Crystal; Space group; Functional; Result; experiment
C15 ScIr2; Fd-3m; GGA-PBEsol; atomic volume 16.4 Å3/atom; volume = 16.53 Å³/atom (diffraction)
Au2Ho; I4/mmm, tetragonal; GGA-PBEsol; formation energy from the elements -0.90 eV/atom; -